DFT results

PBEsol predicts that the (110) facet of chalcopyrite silver gallium sulfide (8.2 Å film) has an ionisation energy of 6.00 eV. PBE predicts that the (11$\bar{2}$0) facet of hexagonal tungsten trioxide [P6/mmm] (8.6 Å film) has an ionisation energy of 6.84 eV. LDA gives the (100) facet of ordered GaSe$_{0.5}$S$_{0.5}$ [Pmn2$_{1}$] (9.3 Å film) an ionisation energy of 5.34 eV. PBE gives the (110) surface of rock-salt ScN [Fm-3m] (9.6 Å film) an ionisation energy of 3.41 eV. r2SCAN+rVV10 gives a 2D form of GeBiSbTe4 [R3m] (thickness 1 layer) (remark: doubtful) an ionisation energy of 5.25 eV. HSE03 predicts that the (11$\bar{2}$0) facet of ScGaZnO$_{4}$ (scandium gallium zinc oxide) [R3m] (4.9 Å film) has an ionisation energy of 6.58 eV. PBE predicts that the (110) facet of rock-salt lead selenide [Fm$\bar{3}$m] (17.5 Å film) has an ionisation energy of 4.62 eV. LDA predicts that the (100) facet of lithium calcium silicate (Li$_{2}$CaSiO$_{4}$) [I$\bar{4}$2m] (7.6 Å film) has an ionisation energy of 7.11 eV. HSE06@PBE gives an atomically thin sheet of ordered GaSe$_{0.875}$S$_{0.125}$ [Cm] (1 layer) (remark: doubtful) an ionisation energy of 6.37 eV. HSE06@PBE gives the (110) surface of AlN [F-43m] (4.7 Å film) an ionisation energy of 6.05 eV. In the lab, AlN (P63mc) shows an ionisation energy of 9.5 eV (air-exposed epitaxial film, unchanged after sputter and anneal, synchrotron ARUPS). optB88-vdW gives a sheet of 3R-WS2 [R3m] (4 layers) (remark: doubtful) an ionisation energy of 5.13 eV. As measured, WS2 (R3m) has an ionisation energy of 5.74 eV (film, 1 layer). HSE06@PBE gives the (110) facet of ordered Sn$_{0.5}$Ge$_{0.5}$Se$_{0.5}$Te$_{0.5}$ [P4mm] (8.9 Å film) (remark: doubtful: the step to a band edge, which was taken from another method's bands, may not hold here) an ionisation energy of 4.59 eV. r2SCAN+D4 predicts that an atomically thin sheet of ordered Bi$_{2}$S$_{1.5}$Te$_{1.5}$ [C2/m] (1 layer) has an ionisation energy of 5.66 eV. optB88-vdW gives an atomically thin sheet of tetragonal bismuth oxyiodide (1 layer) an ionisation energy of 6.48 eV. LDA predicts that the (100) facet of ordered AlP$_{0.2}$As$_{0.8}$ [I$\bar{4}$] (4.5 Å film) has an ionisation energy of 5.65 eV. PBEsol gives the (11-20) surface of InGaAl2P4 [R3m] (7.9 Å film) an ionisation energy of 5.57 eV. HSEsol gives an atomically thin sheet of Sn$_{3}$SSe$_{5}$ (remark: doubtful) an ionisation energy of 6.50 eV. PBEsol predicts that the (001) surface of CsI [Fm-3m] (3.8 Å film) has an ionisation energy of 5.37 eV. When CsI (Pm-3m) is measured, the ionisation energy is 6.4 eV (photoemission threshold). HSE06@PBE predicts that the (010) facet of PtPdSe$_{4}$ (platinum palladium selenide) [P2$_{1}$/c] (11.8 Å film) has an ionisation energy of 5.14 eV. PBEsol predicts that the (11-20) surface of In2GaAl2P5 [R3m] (8.0 Å film) has an ionisation energy of 5.48 eV. r2SCAN+D3(BJ) gives an atomically thin sheet of ordered In$_{0.5}$Ga$_{0.5}$Se$_{0.5}$Te$_{0.5}$ [R3m] (1 layer) (remark: doubtful) an ionisation energy of 5.61 eV. PBE gives the (010) facet of Ga$_{3}$PSb$_{2}$ [Imm2] (19.0 Å film) an ionisation energy of 4.50 eV. r2SCAN predicts that the (010) surface of In2AlP2As [Cm] (10.3 Å film) has an ionisation energy of 5.47 eV. PBE predicts that the (010) facet of Si$_{2}$P$_{2}$S [Cmc2$_{1}$] (6.3 Å film) has an ionisation energy of 4.92 eV. PBEsol predicts that the (10$\bar{1}$0) facet of WZ indium phosphide (14.4 Å film) has an ionisation energy of 5.14 eV. Experiment gives InP (phase not stated) an ionisation energy of 5.69 eV (photothreshold). LDA predicts that an atomically thin sheet of gallium(II) sulfide (GaS) [R$\bar{3}$m] (1 layer) has an ionisation energy of 6.28 eV. When GaS (P63/mmc) is measured, the ionisation energy is 6.5 eV (ultraviolet photoemission in ultrahigh vacuum). PBE+D3(BJ) predicts that an atomically thin sheet of InTeI [P2$_{1}$/c] (2 layers) has an ionisation energy of 5.99 eV. RPBE+D3 gives the (110) facet of cadmium telluride (CdTe) (4.7 Å film) an ionisation energy of 5.26 eV. When the (110) surface of CdTe (F-43m) is measured, the ionisation energy is 5.78 eV ((110) face). HSE06 gives a neutral oxygen vacancy defect in a sheet of magnesium titanate (MgTiO$_{3}$) (30-atom cell) (remark: doubtful) an ionisation energy of 3.12 eV. WC gives the (001) surface of karrooite (MgTi2O5) [Cmcm] (15.0 Å film) an ionisation energy of 5.92 eV. PBEsol gives the (100) facet of t-zirconia (9.0 Å film) an ionisation energy of 5.15 eV. LDA predicts that an atomically thin sheet of ordered PbSe$_{0.25}$S$_{0.75}$ has an ionisation energy of 4.71 eV.